Calculated properties

Q: What does hybrid DFT (HSE06) give for CuInSTe (I2_12_12_1, no. 24)?
A: The calculated minimum direct energy gap is 0.796 eV.

Q: What does hybrid DFT (HSE06) give for CsGaS2-mC16 (C2/c)?
A: The calculated minimum direct energy gap is 4.344 eV.

Q: What does hybrid DFT (HSE06) give for La2ZnTiO6 (lanthanum zinc titanate) (R-3, no. 148)?
A: The calculated minimum direct energy gap is 4.922 eV.
In experiments on La2ZnTiO6 (P21/c), the band gap is 3.9 eV (powder, diffuse reflectance).

Q: What does evGW0@r²SCAN give for Cl6SnZr (R-3, no. 148)?
A: The calculated minimum direct energy gap is 4.358 eV.